{"formula": "La3Pd2Ni7", "sg": "C2/m", "case": "Au substituting for Pd, 1 in 6", "xc": "r2SCAN+rVV10", "remark": "doubtful: it includes the strain energy of another functional's geometry", "substitution energy [eV]": 0.1}
{"formula": "monoclinic Hf2Zr2VN5", "sg": "C2/m, #12", "xc": "HISS", "calculated energy gap [eV]": 0.0}
{"formula": "trigonal Ga6P5As(10-10)", "sg": "P31m, #157", "case": "11.6 Å film", "xc": "HISS", "calculated energy gap [eV]": 2.4}
{"formula": "tetragonal LuPb2(100)", "sg": "I4/mmm, #139", "case": "7.7 Å film", "xc": "HISS", "remark": "doubtful: it includes the strain energy of another functional's geometry", "E_surf [J/m^2]": 0.8}
{"formula": "Ge5As", "sg": "C2/m", "xc": "DFT-PBEsol", "mean atomic volume [Å³ per atom]": 19}
{"formula": "TiVSn", "sg": "I4/mmm", "case": "(001) surface, 21.4 Å film", "xc": "DFT (r2SCAN)", "work function φ [eV]": 4.1}
{"formula": "tetragonal Si2C (disilicon carbide)", "sg": "I-4m2, #119", "case": "(100) facet, 6.5 Å film", "xc": "DFT-PBEsol", "E_surf [J/m^2]": 1.6}
{"formula": "orthorhombic Cd4HgS3Se2(010)", "sg": "Imm2, #44", "case": "10.5 Å film", "xc": "DFT-PBEsol", "electron affinity [eV]": 4.7}
{"formula": "tetragonal CaWO4 (calcium tungsten oxide)", "sg": "I41/a, #88", "case": "(101) facet, 4.7 Å film", "xc": "DFT (r2SCAN)", "electron affinity [eV]": 2.1}
{"formula": "YbNiAl", "sg": "P-62m", "case": "(10-10) surface, 5.7 Å film", "xc": "HSEsol", "work function φ [eV]": 2.9}
{"formula": "arsenopyrite-type FeAsSe", "xc": "SOGGA11-X", "calculated energy gap [eV]": 2.5, "experiment": "band gap = 0.6 eV (Arrhenius slope of resistivity)"}
{"formula": "tetragonal Y2PdAu3Ga4", "sg": "P-4m2, #115", "case": "neutral Au vacancy (VAu) (4-fold site), 30-atom cell, from the pure elements", "xc": "SevenNet-0 (machine-learned potential)", "remark": "doubtful: it relaxed to a cell whose proportions differ from the given one's by over 8%", "E_form [eV]": 0.7}
{"formula": "ZrAgPdSn", "sg": "F-43m", "xc": "hybrid DFT (HSE06)", "calculated energy gap [eV]": 0.0}
{"formula": "titania(B)", "case": "substitutional Bi on the Ti site (BiTi) (5-fold site), 1 in 12", "xc": "DD-RSH-CAM", "calculated widest band gap in the vicinity of the Fermi level [eV]": 1.978, "calculated ε(lowest unoccupied) − ε(highest occupied) [eV]": 1.728, "cell spin magnetic moment [μB]": 1, "largest local spin magnetic moment μ_spin [μB]": 0.159, "experiment": "TiO2 (TiO2 (B), C2/m): band gap = 3.0 eV (n-type)"}
{"formula": "rhombohedral KPrTe2", "sg": "R-3m, #166", "xc": "PBEsol+U", "electronic density of states near the Fermi level (within about 0.2 eV) [states/eV per atom]": 1.121, "average Fermi velocity [10⁵ m/s]": 0.831, "near-E_F spin polarization [%]": 90.84, "largest local spin magnetic moment μ_spin [μB]": 2.098}
{"formula": "Ag3SbF12", "sg": "P-1", "case": "neutral F vacancy (site 1 of 6), 32-atom cell", "xc": "DFT-PBEsol", "cell spin magnetic moment [μB]": 1, "largest local spin magnetic moment μ_spin [μB]": 0.388}
{"formula": "tetragonal LuCu2O4", "sg": "I41/a, #88", "case": "substitutional Zn on the Cu site (ZnCu), 1 in 8", "xc": "hybrid DFT (HSE06)", "electronic density of states near the Fermi level (within about 0.4 eV) [states/eV per atom]": 0.000, "cell spin magnetic moment [μB]": 3, "largest local spin magnetic moment μ_spin [μB]": 0.710}
{"formula": "trigonal Mo3VSe7Te", "sg": "P3m1, #156", "xc": "DFT (r2SCAN)", "electronic density of states near the Fermi level (within about 0.4 eV) [states/eV per atom]": 0.167, "near-E_F spin polarization [%]": -11.49, "largest local spin magnetic moment μ_spin [μB]": 1.101}
{"formula": "RhAs (rhodium monoarsenide)", "case": "thin film exposing the (100) face, about 11 Å thick, with Sb for the outermost As", "xc": "DFT-PBEsol", "electronic density of states near the Fermi level (within about 0.2 eV) [states/eV per atom]": 0.627}
{"formula": "tetragonal Cu8Ge(100)", "sg": "I4/mmm, #139", "case": "3.8 Å film", "xc": "vdW-DF3-opt1", "work function φ [eV]": 4.5}
{"formula": "tetragonal RuIr3(110)", "sg": "P4/mmm, #123", "case": "5.7 Å film", "xc": "HISS", "work function φ [eV]": 5.3}
{"formula": "Sr2FeNbO6", "sg": "P21/c", "case": "neutral Nb-on-Fe antisite, 40-atom cell", "xc": "DFT-PBEsol", "remark": "not the ground state; doubtful", "calculated widest band gap in the vicinity of the Fermi level [eV]": 0.466, "experiment": "undoped Sr2FeNbO6 (cubic double perovskite, Fm-3m): band gap = 2.06 eV"}
{"formula": "YMn2Ga4", "sg": "I4/mmm", "case": "(101) surface, 12.1 Å film", "xc": "hybrid DFT (HSE06)", "electronic density of states near the Fermi level (within about 0.2 eV) [states/eV per atom]": 0.354, "near-E_F spin polarization [%]": -34.60, "largest local spin magnetic moment μ_spin [μB]": 4.399}
{"formula": "tetragonal LaAu2ZnAl", "sg": "I-4m2, #119", "xc": "DFT (r2SCAN)", "ΔH_f [eV/atom]": -0.7}
{"formula": "hexagonal LiBaSb", "sg": "P63/mmc, #194", "case": "neutral Li vacancy (VLi), 24-atom cell, from the pure elements", "xc": "DFT (r2SCAN)", "remark": "doubtful: it includes the strain energy of another functional's geometry", "E_form [eV]": 1.6}
{"formula": "tetragonal Zr2Ti2BiSb(100)", "sg": "I4mm, #107", "case": "6.0 Å film", "xc": "DFT-PBEsol", "electronic density of states near the Fermi level (within about 0.2 eV) [states/eV per atom]": 1.517}
{"formula": "cubic Ti3Sn", "sg": "Pm-3m, #221", "case": "substitutional Ta on the Sn site (TaSn), 1 in 8", "xc": "BLYP", "remark": "doubtful: it includes the strain energy of another functional's geometry", "substitution energy [eV]": 0.4}
{"formula": "tetragonal CsRu2As2", "sg": "I4/mmm, #139", "xc": "DFT (r2SCAN)", "electronic density of states near the Fermi level (within about 0.4 eV) [states/eV per atom]": 0.712}
{"formula": "Hf4MoGe3", "sg": "I4/mcm", "xc": "OFR2", "remark": "doubtful: it includes the strain energy of another functional's geometry", "ΔH_f [eV/atom]": -0.6}
{"formula": "trigonal CsAgPbF6", "sg": "P312, #149", "case": "neutral interstitial Li (Li_i), 27-atom cell", "xc": "DD-r2SCANH", "calculated widest band gap in the vicinity of the Fermi level [eV]": 3.997, "calculated ε(lowest unoccupied) − ε(highest occupied) [eV]": 3.997, "cell spin magnetic moment [μB]": 1, "largest local spin magnetic moment μ_spin [μB]": 0.265}
{"formula": "tetragonal CaSc2Pt3(110)", "sg": "P4/mmm, #123", "case": "9.2 Å film", "xc": "r2SCAN+SOC", "remark": "doubtful", "electronic density of states near the Fermi level (within about 0.2 eV) [states/eV per atom]": 0.513}
{"formula": "tetragonal SrPt2CuGa", "sg": "I-4m2, #119", "case": "substitutional Cd on the Cu site (CdCu), 1 in 5", "xc": "r2SCAN+D3(BJ)+SOC", "electronic density of states near the Fermi level (within about 0.4 eV) [states/eV per atom]": 0.418}